Computed values

Compound  Symmetry  System  Theory  Remark  Result  lab value
CaTiCl6  R-3  -  DFT-LDA  -  frequency of the lowest Γ-point optical mode (negative values denote imaginary frequencies) 82.72 cm^-1  -
Pb4BaS5  Immm  -  HSE  -  ΔHf -0.89 eV/atom  -
Sn2CdSe2Te  I4/mmm  -  GGA-PBEsol  -  electronic density of states near the Fermi level (within about 0.2 eV) 0.227 states/eV per atom  -
RhIrFe2Hf4  P4/mmm  -  GGA-PBEsol  -  ρ 14.51 g/cc; mean nearest-neighbour distance 2.750 Å; unit-cell parameter a 4.498 Å; c-axis lattice parameter 6.339 Å; mean distance between the hafnium site and the 8 closest atoms 2.751 Å  -
Ni3CoCaO8  R-3m  -  CHGNet 0.3.0 (machine-learned potential)  -  frequency of the lowest Γ-point optical mode (negative values denote imaginary frequencies) 64.93 cm^-1  -
Ba3W2O9  R-3m  -  GGA-PBEsol  -  atomic volume 14.0 Å3/atom  Ba3W2O9 (R-3c): volume = 14.80 Å³/atom (diffraction)
MgBe4SSe4  R3m  +1% biaxial strain in the (10-10) plane  PET-OMAD-S (machine-learned potential)  -  atomic volume 18.2 Å3/atom  -
Ga3InTe2Se2  Cm  -2% strain applied along the [010] axis  r2SCAN+D3(BJ)  -  atomic volume 28.5 Å3/atom  -
rock salt CdO  -  (001)-plane biaxial strain: +1.6%  GGA-PBEsol  -  atomic volume 13.2 Å3/atom  unstrained CdO (Fm-3m): volume = 12.94 Å³/atom (diffraction)
AuAg4NiSn2  Amm2  on the lattice of AuCu4NiSn2  GGA-PBEsol  -  electronic density of states near the Fermi level (within about 0.2 eV) 0.345 states/eV per atom  -
Ti4InAs3  P63/mmc  +3% biaxial strain in the (11-20) plane  DFT-LDA  -  electronic density of states near the Fermi level (within about 0.4 eV) 0.699 states/eV per atom  -
Cu3Cr  Pm-3m  same cell size and shape as CrIr3  BEEF-vdW  -  stiffness matrix element C12 67.43 GPa; stiffness matrix element C44 51.51 GPa; maximum atom-resolved spin moment 3.664 Bohr magnetons; Poisson's ratio (Hill) 0.310; isotropic aggregate VP 4.209 km s⁻¹; S-wave velocity of the polycrystalline material 2.208 km s⁻¹  -
GaKTe2  Cccm  -  mBJ  doubtful  harmonic average of the effective mass of holes over crystal directions 1.188 m_0  -
Ni2CoV2Si4  P3m1  -  HSE  -  electronic density of states near the Fermi level (within about 0.2 eV) 0.267 states/eV per atom; spin polarization ratio near the Fermi energy -66.29 %; maximum atom-resolved spin moment 1.145 Bohr magnetons  -
Cr2AsTe6  P-31m  -  GGA-PBEsol  -  electronic density of states near the Fermi level (within about 0.2 eV) 0.549 states/eV per atom; spin polarization ratio near the Fermi energy -5.70 %; maximum atom-resolved spin moment 2.545 Bohr magnetons; spin-orbit-induced magnetic anisotropy energy (positive for an easy axis) -0.178 meV per atom; magnetocrystalline anisotropy constant K (K > 0 for an easy axis) -1.131 MJ/m³; μ_orb of the most magnetic element 0.012 Bohr magnetons  -
Pt3GdGe  P4mm  -  GGA-PBEsol  -  calculated Eg 0.00 eV  -
CsRbAgBi  P21/m  -  DD-r2SCANH  -  calculated Eg 1.62 eV  -
Nb2Pb4O9  P63/m  -  SevenNet-l3i5 (machine-learned potential)  -  G_VRH 14.65 GPa; Young's modulus (Voigt–Reuss–Hill average) 41.44 GPa; stiffness matrix element C11 128.6 GPa; stiffness matrix element C12 90.80 GPa; stiffness matrix element C13 56.02 GPa; stiffness matrix element C33 93.47 GPa  -
SnSc2CdO6  R3  -  GGA-PBEsol  -  frequency of the lowest Γ-point optical mode (negative values denote imaginary frequencies) 104.7 cm^-1; orientationally averaged electronic relative permittivity εr,∞ 4.789; long-wavelength refractive index n∞ averaged over polarisation directions 2.188; ne − no -0.066  -
TbCs3F6  Fm-3m  -  PBEsol+U  -  net spin moment 0.60 μB/atom  -
Al2TaC2  C2/m  C2/m order  vdW-DF-cx  doubtful: it includes the strain energy of another functional's geometry  ΔHf 0.00 eV/atom  -
Y5Sn3N8  R-3m  -  BLYP  -  electronic density of states near the Fermi level (within about 0.4 eV) 0.426 states/eV per atom  -
NiZrTiSi3  Amm2  -  MACE-MPA-0 (machine-learned potential)  -  frequency of the lowest Γ-point optical mode (negative values denote imaginary frequencies) 87.54 cm^-1  -
Ga3CdZn2Sr3Ba3  Imm2  -  r²SCAN  -  ΔHf -0.30 eV/atom  -
Hg3GeO4  P1  biaxially strained by +1.5% in the (100) plane, cell otherwise fixed  DFT-LDA  -  harmonic average of the effective mass of holes over crystal directions 1.224 m_0  -
MoNi2Ga  P4/mmm  -  DFT-LDA  -  electronic density of states near the Fermi level (within about 0.2 eV) 0.814 states/eV per atom; avg. Fermi velocity vF 3.757 10⁵ m/s  -
MoLa4SbSe2  P2/m  -  HSE  -  atomic volume 30.8 Å3/atom  -
PdF2-type NiF2  Pa-3  moments aligned ↑↑↓↓  WC  -  net spin moment 0.00 μB/atom  -
Sc4GaC2Sb  P-6m2  -  GGA-PBEsol  -  electronic density of states near the Fermi level (within about 0.2 eV) 0.385 states/eV per atom; G_VRH 64.61 GPa; Young's modulus (Voigt–Reuss–Hill average) 159.6 GPa; stiffness matrix element C11 199.3 GPa; stiffness matrix element C12 65.58 GPa; stiffness matrix element C13 46.31 GPa  -
In13C2  R-3m  -  GGA-PBEsol  -  electronic density of states near the Fermi level (within about 0.4 eV) 0.327 states/eV per atom; G_VRH 15.97 GPa; Young's modulus (Voigt–Reuss–Hill average) 42.94 GPa; stiffness matrix element C11 65.48 GPa; stiffness matrix element C12 31.87 GPa; stiffness matrix element C13 32.87 GPa  -
Co2MgCa2  Immm  -  HSE  doubtful: the run may have ended in a false, metastable or unconverged electronic or spin state  ΔHf 0.10 eV/atom  -
Pb2ZnNSb  P21/m  -  SevenNet-0 (machine-learned potential)  -  frequency of the lowest Γ-point optical mode (negative values denote imaginary frequencies) 20.42 cm^-1  -